compound  symmetry  case  measured  method  result
Lu2CoGa3  P-3m1  -  Lu2CoGa3 (P63/mmc): volume = 18.46 Å³/atom (diffraction)  r²SCAN+rVV10  volume 18 A^3/atom
BiTeSe4  P2/m  -  -  optB86b-vdW  net spin moment 0.0 μ_B/atom
TiCuAl  Imma  elements: metals  -  PBEsol  lowest formation energy of an AB + BA antisite defect pair 0.17 eV
Pd5PtSi  P4/mmm  -  -  r2SCAN  mass per unit volume 11.87 g/cm3; ΔE vs. competing phases 14 meV atom⁻¹; cohesive energy Ec 4.76 eV/atom; electronic density of states at the Fermi level N(EF) 0.47 per eV per atom
Mg4TeSe3  R-3m  -  -  r²SCAN+rVV10  volume 22 A^3/atom
TlSrVO4  P212121  -  -  HSE06  calculated min. direct gap 4.46 eV
K3SbO4  P2/c  -  -  the study of doping limits (r²SCAN, against HSE06's band edges)  n-type doping limit (E_CBM − EF) 1.25 eV
GeSiO4  Cmmm  -  -  r2SCAN  volume 9 A^3/atom
Ca5Cu2N4  P4/ncc  -  -  r2SCAN  shear modulus of elasticity 35 GPa; Young's modulus 90 GPa
Cu2HgSnTe3S  Cm  -  -  r²SCAN+rVV10  net spin moment 0.0 μ_B/atom
MgBeSn2P4  I-4  interstitial S (S_{i})  -  the study of a defect (r²SCAN, against HSE06's band edges)  formation energy of the defect with the Fermi level at mid-gap, under growth conditions that favour it 2.97 eV; interstitial formation energy at mid-gap (elemental reference) 0.94 eV
NaInTe2  I4/mcm  -  volume = 31.53 Å³/atom (diffraction)  r²SCAN+rVV10  volume 31 A^3/atom
ZnMnSiO4(11-20) surface  R-3  -  -  r²SCAN+U  surface formation energy 1.0 J/m²
La16LuBi15O48  R3  -  -  B3LYP  volume 18 A^3/atom
Ir3Si5  P21/c  Fe on Ir's site  -  r²SCAN, against HSE06's band edges  trap depth of the deepest defect level, relative to the nearest band edge 0.08 eV
PdAl7Ru8O32  P-1  -  -  r2SCAN  volume 10 A^3/atom